r²SCAN run on α-AgGaO2 (space group R-3m) finished: Frohlich mass (hole) = 1.4 m0, Fröhlich effective mass for electrons = 0.37 m0
r²SCAN run on 4H-Ag (space group P63/mmc) finished: elastic compliance sum S11 + S12 at 0 K = 5.66 1/TPa, s13(0 K) = -2.38 1/TPa, s33(0 K) = 8.17 1/TPa
HSE06+SOC run on SiO2 (space group Cmc21), electrons finished: (S²σ/τ)_max at T = 300 K = 3.3 ×10¹⁰ W/(m K² s), (S²σ/τ)_max at T = 600 K = 8.7 ×10¹⁰ W/(m K² s), (S²σ/τ)_max at T = 900 K = 14 ×10¹⁰ W/(m K² s)
r²SCAN run on U2O2Te (space group I4/mmm) finished: magnetization M = 1.2 Bohr magnetons per atom
r²SCAN run on double perovskite Sr2YTaO6, evaluated at temperature T = 600 K finished: a-axis phonon thermal conductivity κ_ph = 1.8 W m⁻¹ K⁻¹, κ_L along b = 1.8 W m⁻¹ K⁻¹, lattice part of the thermal conductivity along c = 1.9 W m⁻¹ K⁻¹
r²SCAN run on beta-TeO3 finished: Frohlich parameter (hole) = 4.4, Frohlich parameter (electron) = 1.4
HSE06 run on HoB2C2 (space group P4/mbm), holes finished: thermopower S with 1e+18 carriers/cm³ at 600 K = -9 uV/K, thermopower S with 1e+19 carriers/cm³ at 600 K = -9 uV/K, thermopower S with 1e+20 carriers/cm³ at 600 K = -9 uV/K, thermopower S with 1e+21 carriers/cm³ at 600 K = -10 uV/K
HSE06+SOC run on Ba2Sr2As2O (space group I4/mmm), holes finished: thermopower S with 1e+18 carriers/cm³ at 900 K = 567 uV/K, thermopower S with 1e+19 carriers/cm³ at 900 K = 376 uV/K, thermopower S with 1e+20 carriers/cm³ at 900 K = 202 uV/K, thermopower S with 1e+21 carriers/cm³ at 900 K = 110 uV/K
r²SCAN run on SC16 GaAs (space group Pa-3) (remark: without LO-TO splitting) finished: top zone-centre optical mode = 255 cm-1 [experiment: GaAs (F-43m): highest zone-centre phonon 268.2 cm⁻¹ (far-infrared ellipsometry)]
r²SCAN+SOC run on SnGeO4 (space group I41md), holes finished: (S²σ/τ)_max at T = 300 K = 4.9 ×10¹⁰ W/(m K² s), (S²σ/τ)_max at T = 600 K = 14 ×10¹⁰ W/(m K² s), (S²σ/τ)_max at T = 900 K = 24 ×10¹⁰ W/(m K² s)
r²SCAN run on Tl2SnF6 (space group P-3m1) (remark: without LO-TO splitting) finished: top zone-centre optical mode = 555 cm-1
r²SCAN+SOC run on BiPtSbO6 (space group P-31c), electrons finished: thermopower S with 1e+18 carriers/cm³ at 600 K = -710 uV/K, thermopower S with 1e+19 carriers/cm³ at 600 K = -512 uV/K, thermopower S with 1e+20 carriers/cm³ at 600 K = -316 uV/K, thermopower S with 1e+21 carriers/cm³ at 600 K = -128 uV/K
r²SCAN and HSE06 run on Sr2Cu(PO4)2 (space group C2/m) finished: strongest IR peak position = 937 cm-1, band strength A of the most intense IR absorption = 2163 km/mol, IR intensity summed over all modes = 7258 km/mol, wavenumber of the highest-lying longitudinal polar phonon = 1170 cm-1
r²SCAN+SOC run on AgMgGaTe3 (space group Cm) (remark: The undoped crystal's own electrons and holes change the coefficient by 10 μV/K or more up to 10¹⁸ per cm³ at 600 K and up to 10¹⁹ at 900 K, and the second set's often at heavier doping and lower temperature too. Those values, of which some even have their sign reversed, hang on the gap, and on giving electrons and holes the same relaxation time. r2SCAN usually makes a gap too narrow. HSE06 gives these bands a gap of 0.97 eV) finished: intrinsic thermopower at 300 K with a scattering rate proportional to the density of states = -824 uV/K, intrinsic thermopower at 600 K with a scattering rate proportional to the density of states = -406 uV/K, intrinsic thermopower at 900 K with a scattering rate proportional to the density of states = -263 uV/K
HSE06+SOC run on 3R-MoSe2 finished: Seebeck coefficient α at 900 K without doping = -114 uV/K
r²SCAN run on Mo3Te4 (space group R-3) finished: mean on-site interatomic force constant (IFC) for Mo = 226 N/m, mean on-site interatomic force constant (IFC) for Te = 113 N/m